{"compound": "Li(NH3)NO3", "space_group": "P1", "method": "vdW-DF3-opt2", "volume [Å³/atom]": 9.5}
{"compound": "CsCu2Br3", "space_group": "Cmcm", "method": "r2SCAN+rVV10", "volume [Å³/atom]": 27.9, "measured": "volume = 29.52 Å³/atom (diffraction)"}
{"compound": "CsGeH3", "space_group": "R3m", "method": "r2SCAN", "volume [Å³/atom]": 20.1}
{"compound": "Ca3Pt", "space_group": "Pnma", "method": "r2SCAN", "volume [Å³/atom]": 30.4}
{"compound": "CsAgTe", "space_group": "P4/nmm", "method": "r2SCAN+rVV10", "volume [Å³/atom]": 34.7}
{"compound": "Ba6Sn2C", "space_group": "Fm-3m", "method": "r2SCAN", "volume [Å³/atom]": 38.6}
{"compound": "LaReBN", "space_group": "P4/nmm", "method": "r2SCAN", "volume [Å³/atom]": 14.3}
{"compound": "BaAgHTe", "space_group": "P3m1", "method": "HSE06", "volume [Å³/atom]": 25.3}
{"compound": "Mg3Hg", "space_group": "P6_3/mmc", "method": "r2SCAN", "volume [Å³/atom]": 20.7, "measured": "volume = 22.16 Å³/atom (diffraction)"}
{"compound": "MoZn7", "space_group": "Fm-3m", "method": "PBEsol", "volume [Å³/atom]": 14.1}
{"compound": "Cu3Au-type TiPt3", "method": "r2SCAN", "volume [Å³/atom]": 15.2, "measured": "volume = 14.80 Å³/atom (diffraction)"}
{"compound": "GeWO4", "space_group": "Pmmn", "method": "r2SCAN+D4", "volume [Å³/atom]": 16.5}
{"compound": "KCuHfSe3", "space_group": "Cmcm", "method": "r2SCAN+rVV10", "volume [Å³/atom]": 23.4}
{"compound": "Cs2LiTlF6", "space_group": "Fm-3m", "method": "PBEsol", "volume [Å³/atom]": 16.7}
{"compound": "Y2GeSbS2", "space_group": "P-4m2", "method": "PBEsol", "volume [Å³/atom]": 21.4}
{"compound": "Ti2Cu", "space_group": "I4/mcm", "method": "r2SCAN", "volume [Å³/atom]": 15.5}
{"compound": "Li2MoO3(TeO3)", "space_group": "R3", "method": "r2SCAN+rVV10", "volume [Å³/atom]": 11.5, "measured": "Li2MoO3(TeO3) (P21/c): volume = 12.17 Å³/atom (293 K, diffraction)"}
{"compound": "KLuSe2", "space_group": "R-3m", "method": "r2SCAN", "volume [Å³/atom]": 27.9}
{"compound": "BaAc2Te3S3", "space_group": "Pmmn", "method": "r2SCAN+rVV10", "volume [Å³/atom]": 29.8}
{"compound": "ThMg2Sn2", "space_group": "P-3m1", "method": "r2SCAN+rVV10", "volume [Å³/atom]": 28.3}
{"compound": "Fe3N", "space_group": "C222_1", "method": "r2SCAN", "volume [Å³/atom]": 10.5, "measured": "Fe3N (P6322): volume = 10.58 Å³/atom (diffraction)"}
{"compound": "Ca3Pb", "space_group": "Pm-3m", "method": "r2SCAN+rVV10", "volume [Å³/atom]": 31.5}
{"compound": "TlBiMo2O8", "space_group": "I222", "method": "r2SCAN", "volume [Å³/atom]": 16.8}
{"compound": "Hg3Ge3Si5O17", "space_group": "P1", "method": "r2SCAN", "volume [Å³/atom]": 16.9}
{"compound": "La2ThO4Te", "space_group": "P4/mmm", "method": "HSE06", "volume [Å³/atom]": 19.2}
{"compound": "TlPt2S3", "space_group": "P-3m1", "method": "r2SCAN", "volume [Å³/atom]": 22.3}
{"compound": "NaBBr4", "space_group": "I-42m", "method": "r2SCAN+rVV10", "volume [Å³/atom]": 27.1}
{"compound": "YPt3H3", "space_group": "P6_3/mmc", "method": "r2SCAN", "volume [Å³/atom]": 12.2}
{"compound": "BaPtAg3", "space_group": "I4mm", "method": "r2SCAN", "volume [Å³/atom]": 23.3}
{"compound": "TaPd", "space_group": "P4/nmm", "method": "r2SCAN", "volume [Å³/atom]": 16.4}
{"compound": "VMnCo3Sn", "space_group": "P-3m1", "method": "r2SCAN", "volume [Å³/atom]": 12.9}
{"compound": "PbBrF", "space_group": "P-6m2", "method": "r2SCAN", "volume [Å³/atom]": 23.3, "measured": "PbBrF (P4/nmm): volume = 22.10 Å³/atom (diffraction)"}